Simulation summary

| Crystal | Space group | Case | Functional | Remark | Result | experimental value |
|---|---|---|---|---|---|---|
| LaAlPb | I41md | - | PBEsol | - | lowest zone-center optical phonon frequency (negative if imaginary) -83.30 cm^-1 | - |
| MoPt2-type VPt2 | Immm | -2.25% biaxial strain in the (010) plane | LDA | - | DOS within ~0.2 eV of EF 0.654 states/eV per atom; ⟨vF⟩ 4.982 10⁵ m/s | - |
| Ta5Al | Cmmm | - | PET-MAD-S 1.6 (machine-learned potential) | - | volume 18 Å³/atom | - |
| VNbRh6 | P4/mmm | - | r2SCAN+SOC | - | DOS within ~0.2 eV of EF 0.510 states/eV per atom | - |
| Ba2PtGa | R3m | - | PBEsol | - | DOS within ~0.2 eV of EF 1.016 states/eV per atom; Voigt–Reuss–Hill shear modulus 6.64 GPa; E_Hill 17.73 GPa; elastic stiffness c11 50.37 GPa; elastic stiffness c12 28.66 GPa; elastic stiffness c13 6.36 GPa | - |
| Y2Sc2AlN5 | R3m | +1% uniaxial strain along [1-100] | r2SCAN | - | lowest zone-center optical phonon frequency (negative if imaginary) 102.2 cm^-1 | - |
| YInS3 | Cm | - | r2SCAN+D3(BJ) | - | volume 25 Å³/atom | - |
| BeCd2STe2 | P63mc | - | PBEsol | doubtful: the gap is so narrow that the bands may be inverted | effective mass of electrons 0.10 m_e | - |
| LaCu2SnGe | I4mm | - | PET-OMat-S (machine-learned potential) | - | formation energy from the elements -0.5 eV/atom | - |
| CaMg2Sb2 | P-3m1 | at 4 GPa | LDA | without LO-TO splitting | top zone-centre optical mode 270 cm^-1 | - |
| VWO5 | P4/n | - | HISS | - | computed band gap Eg 4.3 eV | - |
| HP1-SiS2 | P21/c | - | LDA | - | volume 21 Å³/atom | SiS2 (I-42d): volume = 21.34 Å³/atom (diffraction) |
| LiNi2IO6 | R3 | - | LDA | - | net spin moment 0.0 Bohr magnetons per atom | - |
| K3GeSe3 | C2/m | -2.4% biaxial strain in the (010) plane | PET-MAD-S 1.6+D3(BJ) (machine-learned potential) | - | strain energy 5.709 meV/atom; ⟨σ∥⟩ (tension positive) -1.288 GPa | - |
| FeCo3Ga4 | P4/mmm | - | MACE-MPA-0 (machine-learned potential) | without LO-TO splitting | top zone-centre optical mode 225 cm^-1 | - |
| ZrTaSi | P-62m | on the lattice of ZrMoSi | PBEsol | - | DOS within ~0.2 eV of EF 0.942 states/eV per atom | - |